ZrN (No. 194) / RPBE / average volume per atom 12.8 Å³/atom; vs expt.: ZrN (Fm-3m): volume = 11.99 Å³/atom (diffraction)
beta-Ag2Te (No. 14), +4.5% biaxial strain parallel to (001), zero out-of-plane strain / PBE / strain energy per atom 26.57 meV per atom / average in-plane stress (tensile positive) 3.102 GPa
TaWS3Se (No. 156), (0001)-plane biaxial strain: +0.5% / PBE+D3(BJ) / average volume per atom 18.8 Å³/atom
CaTiO3 (No. 160) / PBE (remark: without LO-TO splitting) / highest phonon wavenumber at q = 0 (without LO–TO splitting) 614 cm^-1
GaSb / PET-MAD-S 1.6 (machine-learned potential) / average volume per atom 28.9 Å³/atom
2H-WSe2, (0001)-plane biaxial strain: +1.2% / PET-OMAD-S+D3(BJ) (machine-learned potential) / strain energy per atom 4.310 meV per atom / average in-plane stress (tensile positive) 2.992 GPa
ordered In0.5Ga0.25Al0.25As (No. 25) / PBE / average volume per atom 26.5 Å³/atom
Nb2V2CN3 (No. 8), -3% strain applied along the [001] axis / r2SCAN+D3(BJ) / calculated energy band gap 0.00 eV
IrCoAl2 (No. 123), +2.4% strain applied along the [100] axis / LDA / magnetization M 0.00 μ_B/atom
CoNi2Si6 (No. 139), (110)-plane biaxial strain: +1% / r²SCAN / density of states within about 0.2 eV of the Fermi energy 0.142 states/eV per atom
ordered WS1.5Te0.5 (No. 156), P3m1 configuration, 20% heteroatomic pairs / PET-MAD-S 1.6+D3(BJ) (machine-learned potential) / average volume per atom 19.5 Å³/atom
H4MnO2Br2 (C2/m) / LDA+U (remark: not the ground state) / magnetization M 0.56 μ_B/atom
ordered AlW0.5Mo0.5 (No. 12), (001)-plane biaxial strain: +2% / PET-MAD-S 1.6 (machine-learned potential) / average volume per atom 15.6 Å³/atom
CaZrC4 (No. 2), (001)-plane biaxial strain: +1.2% / MACE-MPA-0 (machine-learned potential) / strain energy per atom 1.598 meV per atom / average in-plane stress (tensile positive) 1.576 GPa
ordered Mg0.375Zn0.625O (No. 44), (010)-plane biaxial strain: +1.5% / LDA / calculated lowest direct bandgap 1.463 eV
Sn3N4 (No. 159) / LDA / calculated energy band gap 0.30 eV; vs expt.: Sn3N4 (γ, spinel, Fd-3m): band gap = 1.6 eV (direct, approximate)
H2CdO2 (No. 164), -2.4% biaxial strain parallel to (0001), zero out-of-plane strain / PBE+D3(BJ) / nearest-neighbor distance averaged over all atoms 1.241 Å / minimum first-shell distance around O 0.975 Å / first-shell O bond distance (max.) 0.975 Å
stage-1 LiC6, (0001)-plane biaxial strain: +1.5% / GFN1-xTB (tight binding) (remark: without LO-TO splitting) / highest phonon wavenumber at q = 0 (without LO–TO splitting) 1290 cm^-1; vs expt.: unstrained LiC6 (P6/mmm): highest zone-centre phonon = 1595 cm⁻¹ (Raman)
BaCdSb2 (No. 139), (001)-plane biaxial strain: -3% / PBEsol / strain energy per atom 17.41 meV per atom / average in-plane stress (tensile positive) -3.136 GPa
ZnO, +0.5% strain applied along the [0001] axis / PBE / lowest zone-center optical phonon frequency (negative if imaginary) 92.63 cm^-1
GeC7 (No. 215), (001)-plane biaxial strain: +1% / PBE / calculated lowest direct bandgap 2.186 eV
2H-InSe (No. 194), under an applied pressure of 2 GPa / PBE+D3(BJ) / GH 18.15 GPa / E_VRH 47.31 GPa / c11 71.73 GPa / c12 29.16 GPa / c13 22.79 GPa
ordered GaP0.5Sb0.5 (No. 166), at the lattice parameters of In2PSb / SCAN (remark: doubtful) / density of states at the Fermi level 0.525 states/eV per atom / mean carrier speed at the Fermi energy 9.868 10⁵ m/s
MgZn2Te3 (No. 44), (001)-plane biaxial strain: +3% / mBJ / directional harmonic mean hole mass ⟨1/mh*⟩⁻¹ 0.389 m_e